First-principles data

* SrGa2O4 in P21/c: RPBE static dielectric constant 12.1 [experiment: static permittivity 9.2 (ceramic, microwave frequency, sintered at 1275 C)]
* orthorhombic Tl3PS4 in No. 62: AM05 theoretical band-gap energy 2.15 eV [experiment: band gap 2.0 eV (from S K emission and absorption edges, error 0.2 eV, X-ray emission and absorption)]
* tetragonal HgF in No. 139: RPBE ΔH_f -1.07 eV/atom [experiment: formation enthalpy -485 kJ/mol for Hg2F2]
* C54-TiSi2: revPBE bulk modulus B_0 137 GPa [experiment: bulk modulus 148.9 GPa (single crystal, Hill average of Nakamura's measured elastic constants)]
* cubic CrSi in No. 198: r²SCAN+rVV10 m_spin(Cr) 1.98 μB
* rock-salt YbAs: GGA-PBEsol lattice parameter along the a axis 5.697 Å [experiment: a = 5.698 Å (NaCl type)]
* orthorhombic CaSnO3 in No. 62: HSEsol bulk modulus B_0 177 GPa [experiment: bulk modulus 163 GPa]
* tetragonal LaB4 in No. 127: revTPSS ΔH_f -0.61 eV/atom
* monoclinic OsO4 in No. 15: PBE0 theoretical direct gap E_g^dir 5.98 eV
* cubic K2Cd(CN)4 in No. 227: vdW-DF-cx modulus of elasticity in shear (isotropic) 2.83 GPa, Young's modulus (isotropic average) 7.99 GPa, orientation-averaged Poisson's ratio 0.413, elastic constant C11 19.9 GPa, elastic constant C12 13.1 GPa, elastic constant C13 13.1 GPa
* NaCl-type GdAs: r²SCAN0 cell volume per atom 25.6 A^3/atom [experiment: volume 25.08 Å³/atom (diffraction)]
* orthorhombic Ca10Ge16B6O51 in No. 32: HSE theoretical band-gap energy 4.99 eV
* HfRh3 in Pm-3m: GGA-PBEsol magnetic moment per atom 0.00 μB per atom
* tetragonal Cs2Hg6S7 in No. 102: BLYP cell volume per atom 31.9 A^3/atom [experiment: volume 27.62 Å³/atom (215 K, diffraction)]
* Nowotny chimney-ladder Mn15Si26: r²SCAN cell volume per atom 11.7 A^3/atom [experiment: volume 12.18 Å³/atom (diffraction)]
* Tl2SeO4 in Pnma: HSE06+D3 (remark: D3 may have made this false) lattice parameter along the a axis 8.227 Å, b-axis length 6.237 Å, cell parameter along the c axis 11.256 Å [experiment: a = 7.927, b = 6.086, c = 10.934 Å (291 K, diffraction, on the paper's own axes)]